- C1 F1 O3 Rb3 in R-3c, No. 167: PBE volume 20.0 Å³/atom; vs measured: volume = 18.92 Å³/atom (diffraction)
- Cl3 Hg1 V1 in Cmcm, No. 63: HSE06 band gap by HSE06 1.01 eV
- Cu3 Se2 Tl1 in C2/m, No. 12: r2SCAN+rVV10 net magnetic moment 0.00 μB/atom
- Na2LiPO4 in Pc: DD-r2SCANH calculated band gap 9.25 eV
- Br6 Na1 Sb1 in R-3, No. 148: AFQMC on cohesion (against r2SCAN) correction by AFQMC to the cohesive energy 0.08 eV per atom
- Cr2 Cu2 Se8 Ti3 in P-3m1, No. 164: r2SCAN+rVV10 volume 19.7 Å³/atom
- As1 Cu1 Sr1 in P6_3/mmc, No. 194, temperature: 300, doping: 20: scattering in proportion to the density of states in r2SCAN with spin-orbit coupling Seebeck coefficient with 10²⁰ electrons per cm³ at 300 K, with scattering in proportion to the density of states -99 μV/K, Seebeck coefficient with 10²⁰ holes per cm³ at 300 K, with scattering in proportion to the density of states 32 μV/K
- As2 Be3 Mn4 Te4 in P-4m2, No. 115: r2SCAN+rVV10 volume 22.2 Å³/atom